{"formula": "Sc2TaNbO8", "sg": "P2, no. 3", "case": "-1.5% [001] uniaxial strain", "xc": "GGA-PBE", "volume [Å³ per atom]": 11.8}
{"formula": "zinc-blende CdSe", "sg": "F-43m, no. 216", "case": "ε = +3% along [001], all other strain components zero", "xc": "B3LYP", "theoretical E_gap [eV]": 1.44, "experimental value": "unstrained CdSe (sphalerite, F-43m): band gap 1.7 eV (300 K, direct)"}
{"formula": "MgZr2N3Br", "sg": "P4/mmm, no. 123", "case": "constrained to the MgZr2N3I lattice", "xc": "PET-OMAD-S (machine-learned potential)", "K_0 [GPa]": 65}
{"formula": "orthorhombic Co2P", "case": "-0.75% [001] uniaxial strain", "xc": "GGA-PBEsol", "volume [Å³ per atom]": 10.2, "experimental value": "unstrained Co2P (Pnma): volume 10.92 Å³/atom (diffraction)"}